formula	space group	observed	functional	volume [Å³ per atom]
orthorhombic CsPbBr3	Pnma	volume 39.66 Å³/atom (293 K, diffraction)	PET-OMat-S (machine-learned potential)	40.5
MgSiO₃	C2/m, No. 12	MgSiO3 (Pbca): volume 10.42 Å³/atom (diffraction)	MACE-MPA-0 (machine-learned potential)	10.4
L12 NiPt₃	-	-	MACE-MPA-0 (machine-learned potential)	14.6
SnBiSbTe4	R3m	-	vdW-DF-cx	33.3
SnSi₂Ge₃	P3m1, No. 156	-	SevenNet-l3i5 (machine-learned potential)	24.2
AlGaZnO₄	Imma, No. 74	-	PBEsol	9.9
CrMnB8	C2/m	-	PBE	7.4
Mo₃S₄Se₂	Cm, No. 8	-	PET-MAD-S 1.6+D3(BJ) (machine-learned potential)	18.8
ordered Rb₂Se₀.₂₅S₀.₇₅	Pm3̄m, No. 221	-	PET-MAD-S 1.6+D3(BJ) (machine-learned potential)	39.0
NiPtAs₄	P2₁/c, No. 14	-	PET-OMat-S (machine-learned potential)	17.4
θ-Al2Cu	I4/mcm	volume 14.96 Å³/atom (diffraction)	PET-OMat-S (machine-learned potential)	14.9
HfSiC₂	P3m1, No. 156	-	r²SCAN	13.1
2H-AlP	-	-	PBE	20.9
ZnSiSb₂	R3m, No. 160	-	PBEsol	27.3
Mg₉Zn₂CdO₁₂	C2/m, No. 12	-	PBE	10.1
RuIrNiCu	Pmm2, No. 25	-	PET-OMat-S (machine-learned potential)	12.9